First-principles data

| Formula | Space group | Method | Result | experiment |
|---|---|---|---|---|
| diamond cubic Si | Fd-3m | DFT-PBE | a 5.470 Å | a = 5.43 Å (diamond, 300 K) |
| tetragonal perovskite PbTiO3 | - | MS2 | a 3.867 Å; lattice parameter c 4.264 Å | a = 3.9, c = 4.142 Å (tetragonal perovskite, 298 K, X-ray powder diffraction) |
| trigonal BiTeI | No. 156 | DFT-HSE06 | a 4.384 Å; lattice parameter c 7.425 Å | a = 4.31, c = 6.83 Å (CdI2 type (C6)) |
| zircon-type LuPO4 | I41/amd | HSEsol | a 6.761 Å; lattice parameter c 5.916 Å | a = 6.792, c = 5.955 Å (diffraction) |
| cubic SrTiO3 | No. 221 | SCAN | a 3.897 Å | a = 3.905 Å |
| cubic Ag | No. 225 | AM05 | a 4.054 Å | a = 4.1 Å |
| spinel-type K2Cd(CN)4 | - | r2SCAN0 | a 12.855 Å | a = 12.87 Å (H1_1 (spinel type), diffraction) |
| orthorhombic Ni3(BO3)2 | No. 58 | B3LYP | a 4.486 Å; b-axis length 5.483 Å; lattice parameter c 8.377 Å | a = 4.459, b = 5.396, c = 8.297 Å (diffraction, on the paper's own axes) |